Computed values

GGA-PBEsol predicts that cubic Mn$_3$Ga (Fm$\bar{3}$m) has an average DOS within approximately ±0.2 eV of the Fermi level of 1.047 states/eV per atom, a ⟨v$_F$⟩ of 1.512 10⁵ m/s and a largest local spin magnetic moment μ$_{spin}$ of 2.479 Bohr magnetons. As measured, Mn3Ga (I4/mmm) has an ordered moment of 2 μB (powder, for Mn, neutron diffraction).

GGA-PBE predicts that B$_4$Sb$_2$AsP (P$\bar{4}$2m) has a speed of sound (shear waves, polycrystal) of 4.443 km s⁻¹ and an elastic-constant Debye temperature T$_D$ of 583.8 K.